Calculations on a 2D slab of monoclinic GaTe [C2/m] (1-layer-thick film) with HSE06@PBE yield a calculated band gap of 1.77 eV. In the lab, GaTe (C2/m) shows a band gap of 1.67 eV (nanostructure, 4 layers, room-temperature photoluminescence peak).
With PET-OMat-S (machine-learned potential), we obtain for FeCu4Al5 [P4/mmm] a shear modulus (Hill average) of 43.35 GPa, a Young's modulus (Hill average) of 116.8 GPa, an elastic constant C11 of 168.4 GPa, an elastic constant C12 of 112.9 GPa, an elastic constant C13 of 117.4 GPa and an elastic constant C33 of 131.1 GPa.
With PBEsol, we obtain for Te at the As position in CuAu-ordered Ga<sub>2</sub>PAs (1/8 substitution) a lattice constant a of 3.956 Å, a lattice constant c of 5.582 Å, a mean distance from the doped site to its 4 nearest neighbours of 2.664 Å and a change in volume per atom of 2.362 %.
With PBEsol, we obtain for a (110)-oriented surface of Ti<sub>2</sub>NbN<sub>3</sub> [I4/mmm] (film thickness 8.6 Å) a density of states within about 0.2 eV of the Fermi level of 0.478 states/eV per atom.